First-principles data

zinc-blende SiGe, -1% uniaxial strain along [001] by HSE -> theoretical energy gap 0.97 eV; vs experiment: Si0.5Ge0.5 (alloy, amorphous): optical gap = 1.43 eV (film, hydrogenated a-Si,Ge:H, about 50 at.% Ge, magnetron sputtered, Tauc plot)
magnesium diphosphate (P2$_1$/c, monoclinic) by GGA-PBEsol -> V/N 10.6 Å³ per atom; vs experiment: Mg2P2O7 (C2/m): volume = 10.69 Å³/atom (diffraction)
CoPSiO (Pmc2$_1$, orthorhombic) by vdW-DF2 (remark: doubtful: it includes the strain energy of another functional's geometry) -> E$_f$ -0.84 eV/atom
HgSnSeTe (P63mc), at 1.5 GPa by rev-vdW-DF2 -> V/N 31.6 Å³ per atom
discandium carbide (P$\bar{3}$m1, trigonal) by PET-OMat-S (machine-learned potential) -> elastic stiffness coefficient c$_{44}$ 4.01 GPa, Poisson's ratio ν$_H$ in the Hill approximation 0.347
La$_3$YAu$_4$Sn$_4$ (C2/m, monoclinic) by BEEF-vdW -> V/N 26.7 Å³ per atom
MoWB4 (R-3m), R-3m order with 0% unlike pairs by GGA-PBEsol -> E$_f$ -0.44 eV/atom
CSi$_7$ (R$\bar{3}$m, rhombohedral) by r²SCAN -> mass per unit volume 2.347 g cm⁻³, average nearest-neighbour interatomic distance 2.209 angstrom, a-axis lattice constant 3.762 angstrom, c lattice constant 72.25 angstrom, average distance from the C site to its 4 nearest neighbors 2.134 angstrom
gallium bismuthide (I4/m, tetragonal), at 2 GPa by PET-OMat-S (machine-learned potential) -> V/N 26.0 Å³ per atom
YRu3AlSn (P63/mmc), +3.6% biaxial strain in the (0001) plane, other dimensions held by MACE-MPA-0 (machine-learned potential) -> strain energy E$_s$ 37.28 meV/atom, half-trace of the in-plane stress tensor (compression negative) 8.110 GPa
TeAsI (P3m1) by HSE06+D3 -> theoretical energy gap 1.49 eV
ZrNb (Pmm2), on the lattice of TaNb by r²SCAN -> B$_0$ 174 GPa
TiAuF$_6$ (Fm$\bar{3}$m, cubic) by TPSS -> average DOS within approximately ±0.2 eV of the Fermi level 0.674 states/eV per atom
Cu$_7$Ag (Fm$\bar{3}$m, cubic), on the lattice of Pd7Ag by HSE (remark: doubtful) -> G$_H$ 25.62 GPa, Young's modulus (Voigt–Reuss–Hill average) 63.17 GPa, elastic stiffness coefficient c$_{44}$ 37.02 GPa, Poisson's ratio ν$_H$ in the Hill approximation 0.233, longitudinal wave velocity of the polycrystalline aggregate 3.125 km s⁻¹, transverse sound velocity v$_t$ of the polycrystalline aggregate 1.844 km s⁻¹
A15 V$_3$Au (Pm$\bar{3}$n, cubic), +1% uniaxial strain along [001], other dimensions held by MS-PBEl -> theoretical energy gap 0.00 eV; vs experiment: unstrained V3Au (A15, Pm-3n): band gap = 0 eV (a metal, no gap)
Ag$_2$PdO$_2$ (Immm, orthorhombic), -1% biaxial strain in the (010) plane by DFT-LDA -> lowest zone-center optical phonon frequency (negative if imaginary) 34.50 cm^-1
C$_{20}$H$_{12}$F$_2$N$_4$O$_4$ (C2/c, monoclinic), +1% biaxial strain in the (100) plane by RS-DDH -> theoretical min. direct gap 3.695 eV
V8Cr (I4/mmm) by HSE -> average DOS within approximately ±0.2 eV of the Fermi level 1.126 states/eV per atom
Ti$_5$Rh$_4$Pt (P4/mmm, tetragonal) by r²SCAN -> average DOS within approximately ±0.2 eV of the Fermi level 1.074 states/eV per atom
sodium selenate (Cmcm, orthorhombic), +0.75% uniaxial strain along [010] by HSE06@PBE -> theoretical min. direct gap 5.633 eV
HfTaFe$_4$ (P$\bar{3}$m1, trigonal) by optB86b-vdW+SOC -> average DOS within approximately ±0.4 eV of the Fermi level 1.166 states/eV per atom, largest atomic spin magnetic moment 1.723 μ_B, max. abs. orbital moment on a single atom 0.139 μ_B
NbIrSi (Pnma), on the lattice of ZrIrSi by MACE-MPA-0 (machine-learned potential) -> G$_H$ 86.49 GPa, Young's modulus (Voigt–Reuss–Hill average) 218.4 GPa, Poisson's ratio ν$_H$ in the Hill approximation 0.263, longitudinal wave velocity of the polycrystalline aggregate 5.036 km s⁻¹, transverse sound velocity v$_t$ of the polycrystalline aggregate 2.857 km s⁻¹, θ$_D$^el 372.5 K
tetragonal Mn2HgCdS4 (No. 121) by MACE-MPA-0 (machine-learned potential) -> G$_H$ 13.39 GPa, Young's modulus (Voigt–Reuss–Hill average) 36.94 GPa, elastic stiffness coefficient c$_{11}$ 57.88 GPa, elastic stiffness coefficient c$_{12}$ 46.97 GPa, elastic stiffness coefficient c$_{13}$ 45.14 GPa, elastic stiffness coefficient c$_{33}$ 68.07 GPa
GeTiO$_3$ (P4mm, tetragonal), at 16 GPa by OFR2 (remark: doubtful) -> CBM effective mass 0.92 m_e
Al$_6$NP$_4$As (P3m1, trigonal), at 2 GPa by MS1 -> E$_{onset}$ (α = 10 μm⁻¹) 3.873 eV, optical reflectance for 589 nm light 23.82 %, index of refraction at 589 nm 2.904, imaginary part of the refractive index at 589 nm 0.083, index of refraction at 193 nm 2.044, imaginary part of the refractive index at 193 nm 2.700
Al$_8$N$_2$AsP$_3$Sb$_2$ (C2, monoclinic) by SevenNet-0 (machine-learned potential) -> B$_0$ 82 GPa
A15 V$_3$Ir, +1.5% shear strain between [110] and [001] by r²SCAN -> average nearest-neighbour interatomic distance 2.449 angstrom, minimum first-shell distance around Ir 2.651 angstrom, d$_{max}$ from Ir to its first coordination shell 2.673 angstrom
K$_2$MnCl$_4$Br$_2$ (I4/mmm, tetragonal), +1.2% uniaxial strain along [001] by DFT-LDA -> largest atomic spin magnetic moment 2.781 μ_B, E$_{MAE}$ (easy axis > 0) -0.044 meV/atom, MAE density (easy axis if positive) -0.269 MJ/m³, orbital part of the moment on the most strongly magnetic element 0.000 μ_B
ZrW$_4$Se$_{10}$ (P$\bar{3}$m1, trigonal) by MGGAC -> average DOS within approximately ±0.4 eV of the Fermi level 0.432 states/eV per atom
Rh$_7$Ag (Fm$\bar{3}$m, cubic) by PET-OMAD-S (machine-learned potential) -> longitudinal wave velocity of the polycrystalline aggregate 6.066 km s⁻¹, transverse sound velocity v$_t$ of the polycrystalline aggregate 3.380 km s⁻¹, θ$_D$^el 467.1 K
ZrTiV$_3$Ir (R3m, rhombohedral) by r²SCAN -> E$_f$ -0.45 eV/atom
IrCu4Ag (P3m1), +2% uniaxial strain along [11-20] by r²SCAN -> average transverse strain -0.759 %